{"formula": "TlMoO2(PO4)", "sg": "Fddd", "xc": "HSE06", "calculated energy band gap [eV]": 3.84}
{"formula": "SiTa2", "sg": "Pnma, no. 62", "xc": "r2SCAN", "calculated energy band gap [eV]": 0.00, "expt.": "SiTa2 (I4/mcm): band gap 0 eV (metallic, no gap)"}
{"formula": "Bi2O12S3", "sg": "R-3, no. 148", "xc": "HSE06", "calculated energy band gap [eV]": 5.98}
{"formula": "Cl6Sr2V", "sg": "P21/c, no. 14", "xc": "r2SCAN", "calculated energy band gap [eV]": 2.63}
{"formula": "rhombohedral GaLaO3", "xc": "G0W0 with spin-orbit coupling", "calculated energy band gap [eV]": 5.95, "expt.": "GaLaO3 (orthorhombic perovskite, Pnma): band gap 4.4 eV"}
{"formula": "perovskite CaO3Sn", "xc": "DD-RSH-CAM with spin-orbit coupling", "calculated energy band gap [eV]": 5.49, "expt.": "band gap 4.6 eV (powder, diffuse reflectance)"}
{"formula": "PbGeO3", "sg": "R-3", "xc": "DD-RSH-CAM with spin-orbit coupling", "calculated energy band gap [eV]": 4.91, "expt.": "PbGeO3 (phase not stated): optical gap 3.94 eV (powder, nanostructure, flower-like microstructures of nanorods 100-300 nm wide, optical absorption edge)"}
{"formula": "spinel CdCr2O4", "sg": "Fd-3m", "xc": "HSE06", "calculated energy band gap [eV]": 3.96}
{"formula": "Ba4O3", "sg": "R-3m, no. 166", "xc": "vdW-DF3-opt2", "calculated energy band gap [eV]": 0.00}
{"formula": "GeIn4Sb2Te", "sg": "I-42m, no. 121", "xc": "HSE06", "calculated energy band gap [eV]": 0.38}
{"formula": "ScInTe3", "sg": "Cmc21", "xc": "HSE06", "calculated energy band gap [eV]": 1.16}
{"formula": "In2O7Ti2", "sg": "Fd-3m, no. 227", "xc": "HSE06", "calculated energy band gap [eV]": 2.06}
{"formula": "Tl3NbS4", "sg": "I-43m", "xc": "r2SCAN+rVV10", "calculated energy band gap [eV]": 2.60, "expt.": "optical gap 2.5 eV (optical transmittance edge)"}
{"formula": "Se2SrZn", "sg": "Pmn21, no. 31", "xc": "HSE06", "calculated energy band gap [eV]": 2.34}
{"formula": "In4Se4Sn", "sg": "Pa-3, no. 205", "xc": "r2SCAN0", "calculated energy band gap [eV]": 2.58, "expt.": "band gap 1.6 eV (powder, diffuse reflectance UV-visible spectroscopy)"}
{"formula": "Sr3Ta2O8", "sg": "R-3m", "xc": "HSE06", "calculated energy band gap [eV]": 5.74}
{"formula": "1T-GeS2", "xc": "HSE06+D3", "calculated energy band gap [eV]": 1.47, "expt.": "GeS2 (amorphous): optical gap 3.07 eV (298 K, Tauc gap)"}
{"formula": "Bi2FeO6", "sg": "P-1, no. 2", "xc": "HSE06", "calculated energy band gap [eV]": 2.01}
{"formula": "Ba3In2O6", "sg": "I4/mmm, no. 139", "xc": "evGW0", "calculated energy band gap [eV]": 2.68, "expt.": "band gap 2.8 eV (tetragonal, powder)"}
{"formula": "Mo2Ni3P", "sg": "P63/mmc, no. 194", "xc": "r2SCAN", "calculated energy band gap [eV]": 0.00}
{"formula": "In2O6SnZn", "sg": "R3, no. 146", "xc": "G0W0 with spin-orbit coupling", "calculated energy band gap [eV]": 3.39}
{"formula": "orthorhombic InLiS2", "xc": "an optimally tuned hybrid with spin-orbit coupling", "calculated energy band gap [eV]": 4.01, "expt.": "band gap 3.57 eV (orthorhombic wurtzite-type (beta-NaFeO2 type), single crystal, 300 K, optical absorption edge)"}
{"formula": "C2KN5O2", "sg": "P-1, no. 2", "xc": "r2SCAN", "calculated energy band gap [eV]": 2.57}
{"formula": "Br2Yb", "sg": "Pbcn, no. 60", "xc": "HSE06", "calculated energy band gap [eV]": 3.14}
{"formula": "t-O2Zr", "xc": "HSE06", "calculated energy band gap [eV]": 5.74, "expt.": "band gap 5.8 eV (tetragonal)"}
{"formula": "antifluorite Mg2Ge", "sg": "Fm-3m", "xc": "G0W0 with spin-orbit coupling", "calculated energy band gap [eV]": 0.69, "expt.": "band gap 0.57 eV (optical indirect gap)"}
{"formula": "MoO4Sc", "sg": "P-1, no. 2", "case": "nonmagnetic calculation", "xc": "r2SCANh", "calculated energy band gap [eV]": 1.76}
{"formula": "Zn2Sn2Sb3As", "sg": "C2", "xc": "HSE06", "calculated energy band gap [eV]": 0.47}
{"formula": "Ca3O5Si", "sg": "P63mc, no. 186", "xc": "evGW0", "calculated energy band gap [eV]": 5.57}
{"formula": "SbSiTe3", "sg": "R-3", "xc": "HSE06", "calculated energy band gap [eV]": 1.05, "expt.": "band gap 0.6 eV (powder, optical absorption edge)"}
{"formula": "CaFeO4", "sg": "P2/c, no. 13", "xc": "HSE06", "calculated energy band gap [eV]": 2.12}
{"formula": "AlCdCuTe3", "sg": "C2221, no. 20", "xc": "DD-r2SCANH with spin-orbit coupling", "calculated energy band gap [eV]": 1.82}